Calculated properties

* cubic perovskite BaPbO3: DFT-r2SCAN cell length a 4.291 Å, ρ_calc 8.248 g/cm^3, avg. NN distance r_NN 2.323 Å, average distance between Pb and its 6 nearest neighbours 2.146 Å [expt.: a = 4.273 Å (cubic perovskite), density 8.3 g/cm³ (perovskite)]
* NbRhNi4 (#216): DFT-r2SCAN electronic density of states near the Fermi level (within about 0.4 eV) 1.086 states/eV per atom
* MgHg3SeTe2S (#6): HISS average volume per atom 30.3 Å^3/atom
* Mg2Be3S4Se (#44): DFT-r2SCAN (remark: without LO-TO splitting) highest-frequency Γ mode without LO–TO splitting 598 cm⁻¹
* Ta2RhNiCu2Al2 (#115): DFT (LDA) electronic density of states near the Fermi level (within about 0.2 eV) 0.350 states/eV per atom
* BaLa2HfO6 (#146): DFT-HSE06 calculated lowest direct bandgap 5.809 eV
* Ta2CoAl3 (#166): DFT-PBEsol C33 351.2 GPa, C44 123.1 GPa, ν_VRH 0.235, longitudinal sound velocity v_l (polycrystalline) 5.961 km/s, S-wave velocity of the polycrystalline material 3.508 km/s, θ_D from the mean sound velocity 475.9 K
* Mg6IrPd2 (#164): LAK formation energy per atom -0.40 eV per atom
* A15 Ti3Ir, biaxially strained by +3.6% in the (001) plane: MS-PBEl calculated energy gap 0.00 eV [expt.: unstrained Ti3Ir (Pm-3n): band gap 0 eV (a metal, no gap)]
* BaMgAg2Si (#119), in the unit cell of BaMgAg2Al: N12 electronic density of states near the Fermi level (within about 0.2 eV) 0.468 states/eV per atom
* CaAu4Sb (#216): PET-OMat-S (machine-learned potential) (remark: without LO-TO splitting) highest-frequency Γ mode without LO–TO splitting 183 cm⁻¹
* 3R-NbS2 (R3m), +1% biaxial strain in the (0001) plane, other dimensions held: rVV10 calculated energy gap 0.00 eV [expt.: unstrained NbS2 (phase not stated): band gap 0 eV (a metal, no gap)]
* Hf2Zr4TiVN4 (#44): r2SCAN+SOC formation energy per atom -1.29 eV per atom
* CrMn2Pd (#225): DFT-r2SCAN lowest zone-center optical phonon frequency (negative if imaginary) 143.8 cm⁻¹
* AgTlSe2 (#166), biaxially strained by +1.2% in the (11-20) plane: DFT-PBEsol cell length a 4.037 Å, c 19.63 Å, ρ_calc 8.562 g/cm^3, avg. NN distance r_NN 2.770 Å, shortest Se–X distance (X in the first shell) 2.713 Å, maximum first-shell Se–neighbour separation r_max 2.965 Å
* SrPbO2 (P4mm): DFT-HSE06 (remark: doubtful: it includes the strain energy of another functional's geometry) mixing energy relative to PbO and SrO in the P4/nmm structure 5.862 meV/atom
* W3Rh5 (#38): PET-OMat-S (machine-learned potential) Hill shear modulus 132.4 GPa, VRH-averaged elastic modulus E 341.7 GPa, ν_VRH 0.291, longitudinal sound velocity v_l (polycrystalline) 5.451 km/s, S-wave velocity of the polycrystalline material 2.962 km/s, θ_D from the mean sound velocity 401.9 K
* AsSeCl (C2/m), at 2 GPa: r2SCAN+D3(BJ) lowest zone-center optical phonon frequency (negative if imaginary) 62.58 cm⁻¹
* Zr2ZnGa3 (R-3m): PET-MAD-S 1.6 (machine-learned potential) average volume per atom 16.7 Å^3/atom
* HfTeHBr (#160): rev-vdW-DF2 electron effective mass 0.50 m_e
* H5NI2 (#44): PET-MAD-S 1.6+D3(BJ) (machine-learned potential) (remark: without LO-TO splitting) highest-frequency Γ mode without LO–TO splitting 3159 cm⁻¹
* SrRh2As2 (I4/mmm), +3.6% uniaxial strain along [001], other dimensions held: DFT-r2SCAN (remark: without LO-TO splitting) highest-frequency Γ mode without LO–TO splitting 240 cm⁻¹
* Mo3AlGa2Sb3 (#42), biaxially strained by -2.4% in the (100) plane: PET-OMAD-S (machine-learned potential) (remark: without LO-TO splitting) highest-frequency Γ mode without LO–TO splitting 350 cm⁻¹
* CsKAg2O4 (#5): TM mixing energy relative to CsAgO2 and KAgO2 in the C2/c structure 23.29 meV/atom
* ZrPd2O6 (P-31m): RPA@r2SCAN formation energy per atom -1.42 eV per atom
* Au3In2GaO6 (#12): DFT-r2SCAN formation energy per atom -1.21 eV per atom
* NbCr3 (Immm): DFT-HSE06 (remark: without LO-TO splitting) highest-frequency Γ mode without LO–TO splitting 339 cm⁻¹
* NbWMoO9 (#156): vdW-DF2 electronic density of states near the Fermi level (within about 0.4 eV) 0.415 states/eV per atom, largest local spin magnetic moment μ_spin 0.002 Bohr magnetons
* RuCu3Ni2 (#156): DFT-r2SCAN lowest zone-center optical phonon frequency (negative if imaginary) 58.70 cm⁻¹
* insoluble anhydrite (CaSO4), +1.6% strain along [100], no Poisson relaxation: MS2 calculated lowest direct bandgap 7.021 eV
* ordered Cd0.75Zn0.25Se (#38), under +1.2% shear between [010] and [100]: DFT (LDA) E_strained − E_unstrained 0.129 meV/atom, τ 0.130 GPa
* zinc-blende CdS, biaxially strained by +1% in the (110) plane: DD-PBE0 calculated lowest direct bandgap 2.023 eV [expt.: unstrained CdS (sphalerite, F-43m): band gap 2.4 eV]